HSE gives monoclinic Cd4 Cs2 Hg1 Se8 Sn1 [C2/c, monoclinic] a computed band gap of 1.90 eV.

r2SCANh gives tetragonal La2 Mo1 O6 [I-42m, tetragonal] a computed band gap of 4.86 eV. Measurements on it find a band gap of 3.65 eV (powder, absorption edge from reflection spectrum).

r²SCAN gives monoclinic Hg2 O8 Si3 [P21/c, monoclinic] a computed band gap of 3.52 eV.

HSE06+D3 predicts that (SF3)(BF4) [I23] has a computed band gap of 7.89 eV.

r2SCAN+U gives Cu2Nb4O11 [Cc] a computed band gap of 1.59 eV.

HSE predicts that monoclinic As2 Pd3 Se4 [C2/c, monoclinic] has a computed band gap of 1.08 eV.

r²SCAN predicts that AlWO4 [C2/m] has a computed band gap of 1.40 eV.

HSE predicts that tetragonal Co2 Sn1 Te1 Ti2 [P-4m2, tetragonal] has a computed band gap of 1.32 eV.

HSE gives tetragonal H4 Na2 Pd1 [I4/mmm, tetragonal] a computed band gap of 3.47 eV.

r²SCAN gives Cu3SeS2 [P-3m1] a computed band gap of 0.00 eV.

HSE gives α-quartz SiO2 a computed band gap of 7.70 eV. As measured, SiO2 (P3221) has a band gap of 8.9 eV (α-quartz).

r2SCAN+rVV10 gives triclinic Br4 I2 Nb1 Tl1 [P1, triclinic] a computed band gap of 1.06 eV.